## LiInS₂ (R3m, no. 160)
PET-OMat-S (machine-learned potential) results
C44: 11.09 GPa
isotropic Poisson ratio (VRH): 0.296
longitudinal wave velocity of the polycrystalline aggregate: 3.985 km/s
polycrystalline transverse sound velocity: 2.147 km/s
ΘD (elastic): 249.3 K

## Zr2Co2PSb (R3m)
PET-OMat-S (machine-learned potential) results
C44: 86.85 GPa

## MgCd₄ZnS₆ (P3m1, no. 156)
PET-MAD-S 1.6 (machine-learned potential) results
C44: 15.59 GPa
isotropic Poisson ratio (VRH): 0.367
longitudinal wave velocity of the polycrystalline aggregate: 4.486 km/s
polycrystalline transverse sound velocity: 2.053 km/s
ΘD (elastic): 239.0 K

## LiCaAgAl (F4̄3m, no. 216)
DFT (PBE) results
C44: 12.86 GPa
isotropic Poisson ratio (VRH): 0.379
longitudinal wave velocity of the polycrystalline aggregate: 3.909 km/s
polycrystalline transverse sound velocity: 1.727 km/s
ΘD (elastic): 213.0 K

## Li4Au2InSn (R3m)
MACE-MPA-0 (machine-learned potential) results
C44: 20.44 GPa

## NiSi₂ (Fm3̄m, no. 225)
DFT (r2SCAN) results
C44: 89.01 GPa

## ordered Hg₀.₈Zn₀.₂Te (I4̄m2, no. 119)
Stillinger-Weber (force field) results
C44: 17.51 GPa

## Ga4Al2N3P3 (P3m1)
DFT (PBEsol) results
remark: doubtful
C44: 49.05 GPa
isotropic Poisson ratio (VRH): 0.275
hardness (Vickers, empirical estimate): 9.161 GPa
longitudinal wave velocity of the polycrystalline aggregate: 6.803 km/s
polycrystalline transverse sound velocity: 3.792 km/s
ΘD (elastic): 505.9 K

## wurtzite CdO (P63mc)
PET-OMAD-S (machine-learned potential) results
C44: 14.08 GPa
isotropic Poisson ratio (VRH): 0.439
longitudinal wave velocity of the polycrystalline aggregate: 4.254 km/s
polycrystalline transverse sound velocity: 1.406 km/s
ΘD (elastic): 188.3 K
experiment: CdO (cubic, Fm-3m): Debye temperature 415 K

## Au (Fm-3m)
DFT (r2SCAN) results
C44: 26.56 GPa
isotropic Poisson ratio (VRH): 0.442
longitudinal wave velocity of the polycrystalline aggregate: 3.116 km/s
polycrystalline transverse sound velocity: 1.004 km/s
ΘD (elastic): 130.8 K
experiment: C44 42 GPa (cubic, single crystal, 296.5 K), Poisson's ratio 0.42 (fcc, as drawn), longitudinal speed of sound 3.24 km/s (polycrystal, 295 K), transverse speed of sound 1.2 km/s (polycrystal, 295 K), Debye temperature 165 K (fcc, 0 K, calorimetric)

## Ba₂NiVO₆ (P4/mmm, no. 123)
CHGNet 0.3.0 (machine-learned potential) results
C44: 57.02 GPa
isotropic Poisson ratio (VRH): 0.314
longitudinal wave velocity of the polycrystalline aggregate: 5.522 km/s
polycrystalline transverse sound velocity: 2.874 km/s
ΘD (elastic): 406.9 K

## Hf₆VSiC₄ (P6̄m2, no. 187)
PET-OMat-S (machine-learned potential) results
C44: 104.9 GPa
isotropic Poisson ratio (VRH): 0.232
longitudinal wave velocity of the polycrystalline aggregate: 5.162 km/s
polycrystalline transverse sound velocity: 3.049 km/s
ΘD (elastic): 409.9 K